NaSnAs (No. 160)
functional: rMS-RPBEl
remark: doubtful: the cell isn't fully relaxed
computed lowest direct bandgap: 0.803 eV
expt.: NaSnAs (P63mc): smallest direct gap 0.76 eV (powder, diffuse reflectance)

CaHe2ZrF6 (Fm-3m)
functional: PBEsol
computed lowest direct bandgap: 6.997 eV

YHBrI (P63mc), +1% uniaxial strain along [0001]
functional: RS-DDH
computed lowest direct bandgap: 4.802 eV

Mg2Zn5STe6 (No. 160)
functional: r2SCAN
computed lowest direct bandgap: 1.178 eV

HgCd4STe4 (No. 160)
functional: HSE06
computed lowest direct bandgap: 0.716 eV
hole eff. mass (directional harmonic avg.): 0.182 m_e

LiCdPTe4 (No. 82), -2.4% [110] uniaxial strain
functional: HSE12
computed lowest direct bandgap: 2.110 eV
strain energy per atom: 1.059 meV per atom
uniaxial stress (tension positive): -0.411 GPa

K2HgTe2 (I4/mmm)
functional: GW (G0W0 from PBEsol)
computed lowest direct bandgap: 3.016 eV
median optical excitation energy: 6.043 eV

Pb6STe5 (No. 164)
functional: PBEsol
computed lowest direct bandgap: 0.543 eV

AgF2H (No. 194)
functional: r2SCAN
computed lowest direct bandgap: 2.010 eV

Sr2Sn (Fm-3m), at 2 GPa
functional: r²SCANh
computed lowest direct bandgap: 1.008 eV

ScBiO3 (No. 148)
functional: PBEsol0
computed lowest direct bandgap: 4.100 eV

K2CuAuO4 (No. 38), lattice fixed to that of Rb2CuAuO4
functional: r²SCAN+rVV10
computed lowest direct bandgap: 1.271 eV